According to DFT-PBEsol, Na₃BrI₂ (Imm2) has a volume of 40.7 Å³/atom. As measured, C4H6N4O3S2 (P-1) at ambient pressure has a volume of 10.81 Å³/atom (100 K, diffraction). At the r2SCAN+D3(BJ)-ATM level, C₄H₆N₄O₃S₂ (P1̄) (under 4 GPa pressure) shows a volume of 9.0 Å³/atom. According to PET-OMat-S (machine-learned potential), La₂Rh₄FeBi₃ (P4̄m2) (remark: not the ground state) has a volume of 22.4 Å³/atom. Experiment gives La2Si2O7 (P-1) a volume of 13.17 Å³/atom (diffraction). At the SCAN+rVV10 level, La₂Si₂O₇ (C2/m) shows a volume of 14.5 Å³/atom. At the DFT-PBEsol level, Pb₃In₄O₉ (R32) shows a volume of 14.7 Å³/atom. According to rev-vdW-DF2, Ga₇AlTe₃Se₅ (P3m1) has a volume of 27.1 Å³/atom. At the MACE-MPA-0 (machine-learned potential) level, ordered Hg₂Se₀.₅S₀.₅ (R3̄m) shows a volume of 25.0 Å³/atom. At the DFT-PBEsol level, MgPt₂ (Pnma) shows a volume of 15.2 Å³/atom. According to MACE-MPA-0 (machine-learned potential), Ba₂TeSe₂ (I4/mmm) has a volume of 35.1 Å³/atom. According to HISS, infinite-layer SrCuO₂ (-0.75% [001] uniaxial strain) has a volume of 12.9 Å³/atom. In experiments on LaNbO4 (C2/c), the volume is 13.95 Å³/atom (diffraction). At the DFT-r2SCAN level, fergusonite LaNbO4 (C2/c) (remark: doubtful: the cell's symmetry or starting geometry may have kept it from a lower structure) shows a volume of 14.2 Å³/atom. At the DFT-PBEsol level, Sc4BSb2 (I4/mmm) (-2% biaxial strain in the (100) plane) shows a volume of 20.5 Å³/atom.